Relaxed structures from a DFT study of B on Te's site in Bi2Te3 (R-3m)

They can include metastable forms and reference structures, such as a clean host or a free molecule. Learned potentials proposed many of the starting structures, and made any amorphous part.

A periodic cell (BBi20Te29, charge +5), relaxed in r2SCAN+rVV10 with forces of up to 0.23 eV/Å left:
50
Lattice="-10.9873 3.8061 0 -2.1975 6.3435 -10.4599 -2.1975 -8.8809 -10.4599" pbc="T T T"
Bi -13.05 0.082 -18.767
Bi -8.719 0.012 -18.692
Te -10.987 -1.287 -17.061
Te -6.561 -1.257 -17.05
Te -13.17 2.596 -17.109
Te -8.785 2.543 -16.988
Te -13.375 -2.349 -14.377
Te -6.534 1.406 -14.262
Te -13.175 5.177 -14.297
Te -8.753 -2.45 -14.204
Te -11.033 1.315 -14.24
Bi -8.755 0.114 -12.562
Bi -11.009 3.827 -12.563
Bi -6.643 3.891 -12.55
Bi -13.206 7.705 -12.607
Bi -10.858 -3.881 -12.411
Bi -4.373 0.323 -12.403
Bi -6.656 -3.588 -12.249
Bi -13.036 0.046 -12.229
Te -8.716 -4.992 -10.642
Te -13.156 -5.049 -10.463
Te -10.991 -1.196 -10.517
Te -6.593 -1.144 -10.462
Te -8.801 2.61 -10.457
Te -4.37 2.577 -10.517
Te -10.995 6.435 -10.532
Te -4.413 -5.029 -10.405
Te -2.198 -1.225 -10.445
Te -6.638 6.457 -10.442
Bi -4.621 5.285 -8.476
Bi -2.175 -6.278 -8.41
Bi -4.4 -2.554 -8.355
Bi -2.257 1.116 -8.364
Bi -10.982 1.313 -8.372
Bi -6.633 1.373 -8.355
Bi -8.865 5.077 -8.419
Bi -8.68 -2.444 -8.19
Te -2.234 3.915 -6.839
Te -6.64 3.88 -6.655
Te -2.211 -3.791 -6.637
Te -4.445 0.004 -6.632
Te -8.8 0.059 -6.576
Te -11.032 3.791 -6.625
B -2.143 3.204 -4.73
Te -6.621 -1.235 -3.865
Te -4.091 2.77 -3.912
Te -2.215 -1.145 -3.809
Te -8.754 2.619 -3.834
Bi -6.815 1.127 -2.06
Bi -2.166 1.236 -1.923

A periodic cell (BBi20Te29, charge +5), relaxed in r2SCAN+rVV10:
50
Lattice="-10.9873 3.8061 0 -2.1975 6.3435 -10.4599 -2.1975 -8.8809 -10.4599" pbc="T T T"
Bi -13.295 -0.071 -18.99
Bi -8.826 -0.099 -18.969
Te -11.044 -1.307 -17.285
Te -13.197 2.484 -17.287
Te -6.59 -1.291 -17.211
Te -8.901 2.363 -17.023
Te -13.182 -2.493 -14.425
Te -8.821 -2.516 -14.438
Te -6.511 1.367 -14.367
Te -13.109 5.153 -14.394
Te -10.919 1.241 -14.349
Bi -11.046 -3.861 -12.717
Bi -8.73 0.005 -12.737
Bi -10.947 3.801 -12.668
Bi -13.114 7.698 -12.665
Bi -6.845 -3.941 -12.646
Bi -6.626 3.853 -12.604
Bi -12.96 -0.203 -12.512
Bi -4.321 0.318 -12.539
Te -8.794 -5.057 -10.69
Te -10.948 -1.287 -10.628
Te -8.779 2.486 -10.561
Te -4.362 2.551 -10.64
Te -11.036 6.306 -10.586
Te -6.6 6.388 -10.587
Te -4.401 -4.773 -10.514
Te -6.269 -1.412 -10.505
Te -2.43 -1.402 -10.477
B -4.363 -2.545 -10.096
Bi -8.818 5.056 -8.579
Bi -2.163 -6.358 -8.532
Bi -10.953 1.255 -8.468
Bi -6.582 1.311 -8.481
Bi -4.438 5.156 -8.478
Bi -8.684 -2.597 -8.364
Bi -2.2 1.273 -8.416
Bi -4.335 -2.568 -7.667
Te -8.766 -0.032 -6.758
Te -10.986 3.783 -6.762
Te -6.645 3.799 -6.792
Te -2.255 3.822 -6.729
Te -2.006 -3.95 -6.523
Te -4.431 0.129 -6.515
Te -4.481 2.53 -3.989
Te -8.767 2.562 -3.994
Te -6.631 -1.276 -3.902
Te -2.19 -1.207 -3.936
Bi -2.243 1.237 -2.285
Bi -6.667 1.23 -2.191
Te -0.042 0.054 -0.144

A periodic cell (BBi38Te56, charge +4, atomic moments summing to 0.6 μB), relaxed in r2SCAN+rVV10:
95
Lattice="-4.3949 10.1496 -10.4599 -15.3822 3.8061 0 -4.3949 12.687 10.4599" pbc="T T T"
Bi -17.655 12.461 -8.603
Bi -8.854 12.639 -8.428
Bi -13.203 12.739 -8.394
Te -15.399 11.382 -6.758
Te -6.6 11.393 -6.757
Te -4.4 7.613 -6.731
Te -11.007 11.392 -6.726
Te -13.248 15.237 -6.704
Te -8.829 15.203 -6.716
Te -17.661 15.463 -6.528
B -18.227 17.362 -5.634
Te -13.172 10.135 -3.765
Te -8.793 17.777 -3.758
Te -10.98 6.347 -3.735
Te -6.605 6.398 -3.69
Te -17.584 10.165 -3.723
Te -8.78 10.18 -3.716
Te -15.308 13.91 -3.722
Te -6.601 13.947 -3.714
Te -10.938 13.97 -3.733
Te -13.165 17.768 -3.705
Te -17.608 17.78 -3.595
Bi -4.405 5.096 -2.058
Bi -15.381 8.85 -2.078
Bi -11.033 8.857 -2.059
Bi -6.663 8.947 -2.071
Bi -13.096 12.663 -2.061
Bi -6.593 16.465 -2.117
Bi -8.804 20.301 -2.088
Bi -13.182 5.103 -2.038
Bi -8.792 5.055 -2.014
Bi -17.404 12.646 -1.958
Bi -8.779 12.731 -2.011
Bi -15.206 16.405 -1.953
Bi -10.945 16.518 -2.004
Bi -13.184 20.302 -1.991
Bi -17.564 20.546 -1.976
Bi -19.898 16.479 -1.81
Te -15.458 11.465 -0.099
Te -19.78 18.922 -0.097
Te -6.601 3.829 0.025
Te -2.186 3.813 0.018
Te -11.004 3.867 0.047
Te -13.201 7.653 -0.013
Te -8.747 7.673 0.009
Te -6.599 11.43 0.049
Te -17.596 15.228 0.017
Te -13.171 15.207 -0.025
Te -8.776 15.249 0.021
Te -15.418 19.021 -0.035
Te -10.986 19.023 -0.003
Te -21.977 22.834 0.045
Te -13.187 22.843 0.006
Te -8.791 22.824 -0.008
Te -17.607 22.863 -0.003
Te -4.366 7.605 0.104
Te -10.971 11.409 0.052
Bi -15.498 6.257 1.888
Bi -10.937 6.43 1.929
Bi -2.423 6.373 1.948
Bi -13.007 10.164 2.036
Bi -13.223 17.783 1.994
Bi -15.4 21.55 2.012
Bi -11.029 21.536 2.043
Bi -6.637 6.331 2.1
Bi -8.755 10.176 2.112
Bi -4.393 10.187 2.125
Bi -15.422 13.966 2.061
Bi -10.96 13.959 2.083
Bi -6.599 13.972 2.066
Bi -17.573 17.724 2.052
Bi -8.861 17.727 2.077
Bi -19.769 21.541 2.139
Te -17.581 12.672 3.748
Te -13.188 12.693 3.718
Te -15.374 16.493 3.732
Te -11.044 16.503 3.744
Te -17.546 20.268 3.749
Te -13.207 20.284 3.727
Te -10.94 8.926 3.76
Te -6.591 8.878 3.8
Te -8.78 12.719 3.782
Te -19.774 16.522 3.78
Te -6.61 16.487 3.766
Te -15.149 8.655 3.867
Te -6.615 11.424 6.726
Te -15.404 11.517 6.744
Te -10.977 11.482 6.747
Te -17.602 15.266 6.723
Te -13.183 15.252 6.746
Te -8.8 15.262 6.734
Te -19.788 19.02 6.708
Bi -15.393 14.039 8.424
Bi -6.6 13.957 8.404
Bi -10.955 14.004 8.471

A periodic cell (BBi20Te29, charge +4, atomic moments summing to 0.6 μB), relaxed in r2SCAN+rVV10 with forces of up to 0.22 eV/Å left:
50
Lattice="-10.9873 3.8061 0 -2.1975 6.3435 -10.4599 -2.1975 -8.8809 -10.4599" pbc="T T T"
Bi -12.939 0.166 -18.965
Bi -8.719 0.006 -18.703
Te -13.19 2.597 -17.156
Te -11.009 -1.251 -17.101
Te -6.555 -1.263 -17.062
Te -8.821 2.553 -17.011
Te -13.415 -2.335 -14.362
Te -11.07 1.328 -14.259
Te -6.567 1.402 -14.257
Te -13.221 5.162 -14.285
Te -8.707 -2.431 -14.224
Bi -8.797 0.117 -12.572
Bi -11.043 3.826 -12.57
Bi -13.226 7.697 -12.594
Bi -6.347 -3.39 -12.477
Bi -6.66 3.887 -12.538
Bi -10.772 -3.867 -12.392
Bi -4.433 0.239 -12.408
Bi -13.142 0.065 -12.277
Te -8.631 -4.954 -10.635
Te -13.17 -5.031 -10.471
Te -11.049 -1.156 -10.546
Te -6.636 -1.12 -10.455
Te -8.824 2.616 -10.455
Te -4.394 2.558 -10.516
Te -11.017 6.416 -10.519
Te -4.435 -5.003 -10.42
Te -2.229 -1.2 -10.432
Te -6.634 6.439 -10.435
Bi -4.57 5.243 -8.466
Bi -2.189 -6.269 -8.432
Bi -4.435 -2.531 -8.357
Bi -2.292 1.154 -8.355
Bi -11.013 1.328 -8.375
Bi -8.864 5.087 -8.407
Bi -6.66 1.384 -8.35
Bi -8.719 -2.438 -8.235
Te -2.163 3.96 -6.864
Te -2.246 -3.782 -6.646
Te -4.473 0.019 -6.618
Te -8.838 0.065 -6.59
Te -11.049 3.811 -6.623
Te -6.644 3.887 -6.646
B -2.173 3.26 -4.757
Te -4.107 2.809 -3.891
Te -6.642 -1.211 -3.839
Te -2.232 -1.141 -3.802
Te -8.754 2.626 -3.803
Bi -6.812 1.156 -2
Bi -2.196 1.253 -1.93

A periodic cell (BBi38Te56, charge +4, atomic moments summing to 0.6 μB), relaxed in r2SCAN+rVV10:
95
Lattice="-4.3949 10.1496 -10.4599 -15.3822 3.8061 0 -4.3949 12.687 10.4599" pbc="T T T"
Bi -13.159 12.667 -8.489
Bi -8.812 12.674 -8.451
Bi -17.641 12.663 -8.449
Te -10.978 11.406 -6.755
Te -4.389 7.616 -6.733
Te -6.576 11.408 -6.742
Te -15.365 11.452 -6.742
Te -17.632 15.172 -6.698
Te -13.182 15.157 -6.749
Te -8.788 15.207 -6.73
Te -10.985 6.349 -3.766
Te -13.189 10.168 -3.76
Te -6.61 6.351 -3.742
Te -17.516 10.134 -3.745
Te -8.771 10.138 -3.737
Te -15.305 13.944 -3.714
Te -10.889 13.953 -3.707
Te -6.575 14.024 -3.747
Te -13.202 17.728 -3.683
Te -17.547 17.793 -3.717
Te -8.83 17.799 -3.732
Bi -8.828 5.012 -2.078
Bi -13.155 5.075 -2.051
Bi -4.365 5.085 -2.099
Bi -11.041 8.884 -2.081
Bi -8.738 12.69 -2.086
Bi -6.602 16.584 -2.066
Bi -15.333 8.846 -2.024
Bi -17.325 12.569 -1.99
Bi -13.066 12.685 -2.029
Bi -15.329 16.505 -2.024
Bi -10.93 16.517 -1.957
Bi -19.748 16.782 -1.98
Bi -13.149 20.337 -2.009
Bi -8.766 20.345 -2.034
Bi -17.462 20.365 -2.042
Bi -6.816 8.727 -1.947
Te -15.41 11.47 -0.06
Te -19.765 19.007 -0.08
Te -10.966 3.809 -0.024
Te -6.563 3.841 -0.004
Te -2.19 3.846 0.001
Te -13.146 7.619 -0.022
Te -8.789 7.618 -0.045
Te -10.943 11.409 -0.007
Te -13.184 15.206 0.014
Te -8.741 15.218 -0.001
Te -15.366 19.009 0.01
Te -10.988 19.03 -0.014
Te -21.961 22.843 -0.018
Te -17.563 22.824 -0.031
Te -13.166 22.85 -0.02
Te -17.865 15.065 0.122
Te -4.385 7.948 0.18
Te -6.293 11.242 0.201
B -4.375 10.147 0.732
Bi -15.438 6.316 1.992
Bi -10.977 13.964 1.997
Bi -17.546 17.798 2.046
Bi -13.164 17.767 2.033
Bi -8.813 17.753 2.01
Bi -15.368 21.568 2.01
Bi -11.004 21.568 2.036
Bi -11.073 6.23 2.071
Bi -6.607 6.3 2.055
Bi -17.568 10.114 2.066
Bi -13.113 10.093 2.06
Bi -8.792 10.165 2.062
Bi -15.35 13.978 2.076
Bi -6.585 13.981 2.077
Bi -19.789 21.664 2.087
Bi -4.359 10.156 3.143
Te -15.355 8.834 3.695
Te -10.987 8.852 3.731
Te -13.155 12.681 3.698
Te -8.778 12.696 3.741
Te -15.369 16.51 3.74
Te -10.96 16.483 3.723
Te -6.596 16.527 3.718
Te -17.556 20.321 3.707
Te -13.169 20.302 3.726
Te -6.862 8.716 3.932
Te -17.257 12.503 3.949
Te -19.746 16.841 3.938
Te -15.317 11.413 6.733
Te -6.601 11.45 6.737
Te -10.93 11.476 6.719
Te -17.568 15.232 6.71
Te -13.175 15.212 6.703
Te -8.774 15.296 6.746
Te -19.762 19.064 6.742
Bi -15.363 13.943 8.407
Bi -10.974 13.987 8.447
Bi -6.565 13.975 8.447
Te -19.754 16.495 10.432

A periodic cell (BBi20Te29, charge +3), relaxed in r2SCAN+rVV10:
50
Lattice="-10.9873 3.8061 0 -2.1975 6.3435 -10.4599 -2.1975 -8.8809 -10.4599" pbc="T T T"
Bi -8.832 -0.037 -18.937
Bi -13.283 -0.222 -18.721
Te -11.022 -1.362 -17.091
Te -6.682 -1.344 -17.146
Te -13.308 2.377 -17.114
Te -8.818 2.445 -17.139
B -12.99 2.325 -14.852
Te -13.254 -2.394 -14.39
Te -10.892 1.435 -14.356
Te -13.198 4.557 -14.348
Te -8.822 5.042 -14.267
Te -8.805 -2.492 -14.201
Te -6.605 1.237 -14.176
Bi -13.347 0.46 -13.081
Bi -11.107 -3.641 -12.574
Bi -6.59 3.818 -12.553
Bi -6.872 -3.967 -12.391
Bi -13.172 7.866 -12.438
Bi -8.706 -0.074 -12.287
Bi -4.416 0.088 -12.338
Bi -10.889 3.837 -12.314
Te -8.868 -5.111 -10.558
Te -4.4 2.419 -10.555
Te -2.201 -1.37 -10.451
Te -11.003 6.314 -10.453
Te -6.625 6.318 -10.478
Te -4.417 -5.088 -10.438
Te -11.063 -1.318 -10.406
Te -6.673 -1.308 -10.379
Te -8.782 2.504 -10.417
Bi -2.376 -6.237 -8.449
Bi -8.807 -2.498 -8.37
Bi -2.223 1.117 -8.377
Bi -10.997 1.22 -8.392
Bi -8.799 5.045 -8.384
Bi -4.49 5.089 -8.376
Bi -4.391 -2.589 -8.309
Bi -6.61 1.236 -8.275
Te -2.252 -3.894 -6.599
Te -8.833 -0.085 -6.603
Te -4.436 -0.087 -6.584
Te -11.032 3.713 -6.639
Te -2.318 3.695 -6.618
Te -6.649 3.758 -6.601
Te -2.176 -1.207 -3.802
Te -8.807 2.62 -3.808
Te -4.465 2.565 -3.831
Bi -6.648 1.232 -2.117
Bi -2.234 1.365 -2.11
Te -0.027 -0.042 -0.056

A periodic cell (BBi20Te29, charge +5), relaxed in HSE06 with forces of up to 0.15 eV/Å left:
50
Lattice="-10.9873 3.8061 0 -2.1975 6.3435 -10.4599 -2.1975 -8.8809 -10.4599" pbc="T T T"
Bi -13.299 -0.395 -18.898
Bi -8.862 -0.111 -18.83
Te -11.046 -1.4 -17.107
Te -6.639 -1.324 -17.109
Te -8.783 2.435 -17.066
Te -13.286 2.794 -16.942
B -13.797 4.687 -16.033
Te -8.787 -2.584 -14.237
Te -13.185 -2.505 -14.22
Te -10.921 1.193 -14.216
Te -8.771 5.012 -14.2
Te -6.511 1.255 -14.117
Te -13.112 5.056 -14.021
Bi -11.037 -3.85 -12.567
Bi -8.779 -0.077 -12.591
Bi -6.555 3.842 -12.496
Bi -13.177 7.849 -12.482
Bi -6.841 -4.046 -12.416
Bi -10.767 3.544 -12.416
Bi -13.028 -0.181 -12.299
Bi -4.457 0.164 -12.165
Te -8.801 -5.08 -10.509
Te -11.043 -1.306 -10.499
Te -4.337 2.486 -10.46
Te -2.216 6.305 -10.464
Te -4.416 -5.113 -10.397
Te -8.745 2.444 -10.413
Te -10.992 6.324 -10.36
Te -6.597 6.294 -10.42
Te -6.567 -1.307 -10.278
Te -13.138 2.479 -10.328
Bi -2.322 -6.391 -8.502
Bi -4.535 -2.543 -8.516
Bi -10.888 1.274 -8.369
Bi -2.198 1.09 -8.268
Bi -8.748 4.983 -8.349
Bi -4.431 5.082 -8.26
Bi -6.484 1.261 -8.205
Bi -8.66 -2.488 -8.139
Te -4.404 -0.135 -6.581
Te -10.971 3.693 -6.591
Te -2.258 3.683 -6.595
Te -2.046 -4.077 -6.532
Te -8.707 -0.003 -6.544
Te -6.594 3.767 -6.546
Te -2.176 -1.206 -3.781
Te -8.75 2.547 -3.8
Te -4.441 2.502 -3.78
Bi -2.23 1.264 -2.052
Bi -6.617 1.194 -2.025

A periodic cell (BBi20Te29, charge +4, net moment 1 μB), relaxed in HSE06 with forces of up to 0.15 eV/Å left:
50
Lattice="-10.9873 3.8061 0 -2.1975 6.3435 -10.4599 -2.1975 -8.8809 -10.4599" pbc="T T T"
Bi -8.918 -0.089 -18.865
Bi -13.281 -0.326 -18.844
Te -13.236 2.489 -17.296
Te -6.69 -1.333 -17.169
Te -8.887 2.469 -17.151
Te -11.083 -1.4 -17.093
B -12.61 2.85 -15.242
Te -13.157 4.76 -14.401
Te -11.253 1.43 -14.298
Te -13.276 -2.458 -14.242
Te -8.798 -2.518 -14.213
Te -6.576 1.247 -14.158
Te -8.838 5.03 -14.231
Bi -11.064 -3.736 -12.596
Bi -6.849 -4.023 -12.487
Bi -6.614 3.817 -12.537
Bi -13.386 -0.052 -12.429
Bi -13.178 7.897 -12.411
Bi -8.644 -0.087 -12.334
Bi -4.404 0.086 -12.306
Bi -10.922 3.767 -12.348
Te -8.822 -5.074 -10.569
Te -6.645 -1.262 -10.493
Te -11.16 -1.242 -10.521
Te -4.387 2.426 -10.54
Te -6.653 6.303 -10.455
Te -2.241 6.294 -10.52
Te -4.47 -5.107 -10.407
Te -2.232 -1.301 -10.378
Te -8.826 2.491 -10.444
Te -11.012 6.304 -10.417
Bi -2.405 -6.2 -8.429
Bi -8.734 -2.441 -8.395
Bi -11.003 1.252 -8.399
Bi -8.816 4.998 -8.353
Bi -4.467 5.072 -8.354
Bi -4.392 -2.589 -8.263
Bi -2.237 1.126 -8.333
Bi -6.592 1.259 -8.282
Te -2.273 -3.871 -6.597
Te -4.461 -0.088 -6.587
Te -8.817 -0.04 -6.64
Te -11.042 3.704 -6.622
Te -2.297 3.715 -6.632
Te -6.633 3.751 -6.601
Te -2.205 -1.211 -3.769
Te -4.475 2.499 -3.837
Te -8.806 2.602 -3.807
Bi -6.661 1.211 -2.094
Bi -2.3 1.282 -2.073

A periodic cell (BBi20Te29, charge +5), relaxed in DD-RSH-CAM with forces of up to 0.15 eV/Å left:
50
Lattice="-10.9873 3.8061 0 -2.1975 6.3435 -10.4599 -2.1975 -8.8809 -10.4599" pbc="T T T"
Bi -13.294 -0.374 -18.892
Bi -8.869 -0.102 -18.819
Te -11.051 -1.397 -17.08
Te -6.645 -1.329 -17.106
Te -8.783 2.431 -17.039
Te -13.291 2.774 -16.936
B -13.791 4.683 -16.039
Te -8.777 -2.57 -14.267
Te -13.186 -2.492 -14.238
Te -10.931 1.2 -14.243
Te -8.767 5.018 -14.224
Te -6.507 1.244 -14.139
Te -13.099 5.051 -14.019
Bi -11.024 -3.843 -12.574
Bi -8.788 -0.075 -12.594
Bi -6.546 3.833 -12.504
Bi -13.177 7.836 -12.485
Bi -6.849 -4.047 -12.419
Bi -10.771 3.552 -12.424
Bi -13.03 -0.167 -12.31
Bi -4.45 0.165 -12.164
Te -8.813 -5.082 -10.499
Te -11.038 -1.305 -10.497
Te -4.333 2.499 -10.45
Te -2.219 6.311 -10.46
Te -4.429 -5.116 -10.405
Te -8.732 2.444 -10.41
Te -10.993 6.319 -10.36
Te -6.594 6.293 -10.417
Te -6.577 -1.308 -10.284
Te -13.134 2.485 -10.331
Bi -2.318 -6.393 -8.5
Bi -4.525 -2.551 -8.497
Bi -10.888 1.267 -8.364
Bi -2.205 1.095 -8.257
Bi -8.754 4.981 -8.338
Bi -4.434 5.074 -8.252
Bi -6.486 1.258 -8.203
Bi -8.663 -2.505 -8.144
Te -4.407 -0.144 -6.552
Te -10.975 3.691 -6.57
Te -2.258 3.681 -6.582
Te -2.05 -4.065 -6.515
Te -8.709 -0.02 -6.531
Te -6.601 3.761 -6.52
Te -2.172 -1.21 -3.808
Te -8.749 2.549 -3.821
Te -4.433 2.516 -3.808
Bi -2.23 1.26 -2.067
Bi -6.611 1.204 -2.033

A periodic cell (BBi20Te29, charge +4, net moment 1 μB), relaxed in DD-RSH-CAM with forces of up to 0.18 eV/Å left:
50
Lattice="-10.9873 3.8061 0 -2.1975 6.3435 -10.4599 -2.1975 -8.8809 -10.4599" pbc="T T T"
Bi -8.928 -0.088 -18.853
Bi -13.284 -0.314 -18.849
Te -13.246 2.488 -17.312
Te -6.7 -1.331 -17.159
Te -11.092 -1.396 -17.067
Te -8.886 2.465 -17.125
B -12.603 2.849 -15.253
Te -13.148 4.774 -14.41
Te -13.275 -2.451 -14.263
Te -11.235 1.413 -14.319
Te -8.799 -2.507 -14.247
Te -6.568 1.241 -14.182
Te -8.83 5.035 -14.25
Bi -11.06 -3.751 -12.607
Bi -6.843 -4.005 -12.496
Bi -6.607 3.808 -12.54
Bi -8.656 -0.081 -12.35
Bi -13.363 -0.046 -12.42
Bi -10.922 3.771 -12.357
Bi -13.193 7.88 -12.412
Bi -4.394 0.071 -12.328
Te -8.836 -5.073 -10.56
Te -6.634 -1.262 -10.488
Te -11.166 -1.244 -10.534
Te -4.388 2.442 -10.522
Te -6.653 6.303 -10.453
Te -2.241 6.302 -10.512
Te -4.492 -5.106 -10.415
Te -2.23 -1.296 -10.373
Te -8.813 2.492 -10.441
Te -11.02 6.298 -10.422
Bi -2.41 -6.212 -8.423
Bi -8.712 -2.45 -8.389
Bi -11.007 1.25 -8.387
Bi -4.388 -2.587 -8.255
Bi -2.253 1.137 -8.319
Bi -6.588 1.264 -8.278
Bi -8.82 4.999 -8.337
Bi -4.469 5.058 -8.348
Te -2.26 -3.877 -6.577
Te -4.466 -0.091 -6.555
Te -8.816 -0.049 -6.627
Te -11.051 3.705 -6.6
Te -2.302 3.716 -6.607
Te -6.638 3.755 -6.571
Te -4.47 2.516 -3.861
Te -2.207 -1.22 -3.799
Te -8.815 2.588 -3.829
Bi -6.654 1.222 -2.096
Bi -2.298 1.276 -2.08

A periodic cell (BBi20Te29, charge +3), relaxed in DD-RSH-CAM:
50
Lattice="-10.9873 3.8061 0 -2.1975 6.3435 -10.4599 -2.1975 -8.8809 -10.4599" pbc="T T T"
Bi -8.839 -0.036 -18.938
Bi -13.29 -0.231 -18.707
Te -6.698 -1.342 -17.162
Te -11.034 -1.369 -17.085
Te -13.306 2.365 -17.109
Te -8.816 2.444 -17.136
B -12.984 2.302 -14.855
Te -13.251 -2.39 -14.406
Te -10.872 1.451 -14.37
Te -13.198 4.523 -14.354
Te -8.818 5.047 -14.277
Te -8.804 -2.491 -14.2
Te -6.599 1.247 -14.169
Bi -13.309 0.456 -13.088
Bi -11.109 -3.638 -12.582
Bi -6.589 3.826 -12.556
Bi -6.893 -3.976 -12.388
Bi -13.17 7.888 -12.442
Bi -8.696 -0.074 -12.282
Bi -4.411 0.103 -12.33
Bi -10.884 3.838 -12.321
Te -8.884 -5.112 -10.568
Te -4.392 2.427 -10.559
Te -2.196 -1.371 -10.452
Te -11.004 6.312 -10.453
Te -6.625 6.321 -10.474
Te -4.422 -5.086 -10.428
Te -11.062 -1.316 -10.401
Te -6.675 -1.311 -10.378
Te -8.779 2.503 -10.416
Bi -2.383 -6.232 -8.446
Bi -8.804 -2.495 -8.367
Bi -2.218 1.109 -8.374
Bi -10.995 1.219 -8.386
Bi -8.801 5.045 -8.38
Bi -4.493 5.086 -8.371
Bi -4.388 -2.589 -8.298
Bi -6.606 1.234 -8.268
Te -2.258 -3.9 -6.595
Te -8.826 -0.085 -6.601
Te -4.436 -0.087 -6.576
Te -11.032 3.708 -6.63
Te -2.32 3.68 -6.615
Te -6.652 3.753 -6.596
Te -2.178 -1.194 -3.805
Te -8.804 2.633 -3.819
Te -4.469 2.569 -3.834
Bi -6.653 1.234 -2.128
Bi -2.234 1.374 -2.119
Te -0.031 -0.039 -0.063
